C2S7Cl6 (space group P-1) by r²SCAN+rVV10 => mean atomic volume 24.6 Å3/atom; vs experiment: volume 25.15 Å³/atom (diffraction)
titanium(IV) oxysulfate (space group P2₁2₁2₁) by DFT-r2SCAN => mean atomic volume 13.1 Å3/atom; vs experiment: TiO(SO4) (Pnma): volume 12.95 Å³/atom (298 K, diffraction)
YCrB₄ (space group Pbam), spin-paired calculation by r²SCAN+rVV10 => mean atomic volume 9.7 Å3/atom; vs experiment: YCrB4 (Pbam): volume 9.87 Å³/atom (diffraction)
FeCo5Ga2 (space group P4/mmm) by DFT-r2SCAN => mean atomic volume 11.5 Å3/atom
LaPt₆B₂ (space group P6/mmm) by DFT-r2SCAN => mean atomic volume 16.9 Å3/atom
Li₅Mn₆O₁₂ (space group P1) by DFT-HSE06 => mean atomic volume 9.5 Å3/atom
SrIn2O4 (space group Pnma) by r²SCAN+rVV10 => mean atomic volume 13.2 Å3/atom; vs experiment: volume 13.10 Å³/atom (diffraction)
Ti₈C₃N₂ (space group R3̄m) by DFT-r2SCAN => mean atomic volume 11.9 Å3/atom